First-principles data

According to DFT (PBE), the point defect Zn_Pd in orthorhombic AlAsPdTi in Pmn2_1, #31 (25% Zn) has a density of states N(E) averaged over approximately EF ± 0.4 eV of 0.738 states/eV per atom.
At the r2SCAN+D4 level, the (001) surface plane of monoclinic HNaS in P2_1/m, #11 (11.6 Å film) shows an electron affinity of 1.50 eV.
According to DFT (PBEsol), the point defect Cu_Zn (site 1 of 2) in tarbuttite (HO5PZn2) (1 in 8) has a substitutional energy of 2.29 eV.
According to r2SCAN meta-GGA, orthorhombic HfN5NbTi3 in Imm2, #44 has a calculated E_gap of 0.00 eV.
According to DFT (PBE), the (010) surface of TiSi in Cmmm (6.2 Å film) has a WF of 3.59 eV.
According to RPBE, the neutral point defect Cu_i in orthorhombic ordered Sn0.375Ge0.625 in Amm2, #38 (32-atom cell, Ge-rich) (remark: doubtful: it includes the strain energy of another functional's geometry) has a defect formation energy of 1.70 eV.
At the DFT (PBEsol) level, tetragonal AlCdCuMn in P4mm, #99 shows an E_form of -0.03 eV/atom.
According to DFT (PBE), a (0001) film of Ga2O3 (about 9 Å thick) has a calculated E_gap of 2.95 eV.
According to AM05, cubic CdO in Fm-3m, #225 has a V/N of 13.1 Å^3/atom. Measurements on it find a volume of 12.95 Å³/atom (diffraction).
According to PBE+D3(BJ), an atomically thin sheet of rhombohedral BiSSbTe2 in R3m, #160 (2 layers) has an average nearest-neighbor distance of 2.929 Å, a thickness d from the bottommost to the topmost atom of 16.94 Å and an average interlayer distance d of 9.731 Å.
According to MACE-MPA-0 (machine-learned potential), the (010) surface plane of orthorhombic CuSe2 in Pnnm, #58 (9.3 Å film) has a surface energy per unit area of 0.10 J/m².
At the MACE-MPA-0+D3(BJ) (machine-learned potential) level, an atomically thin sheet of tetragonal Br2LuO2Sc in P4mm, #99 (1 layer) shows an energy of cleavage of 0.36 J/m².
According to GLLB-SC, the (100) surface plane of stishovite (O2Si) in P4_2/mnm, #136 (16.9 Å film) has a calculated E_gap of 8.11 eV. As measured, bulk O2Si (P42/mnm) has an optical gap of 8.75 eV (single crystal, 290 K, optical absorption threshold).
At the HSE06@PBE level, the (11-20) surface plane of rhombohedral BiLi2NbO6 in R-3, #148 (5.1 Å film) shows an electron affinity of 5.14 eV.
According to r2SCAN meta-GGA, the neutral point defect O_i in rhombohedral MnO in R-3m, #166 (28-atom cell) has a largest host-atom relaxation distance of 0.569 Å.
At the DFT (PBE) level, the (11-20) surface plane of rhombohedral ordered Ga0.6Al0.4P in R3m, #160 (5.8 Å film) shows an average nearest-neighbor distance of 2.359 Å, a slab thickness between the outermost nuclei of 4.314 Å and a separation of the closest pair of atoms of 2.339 Å.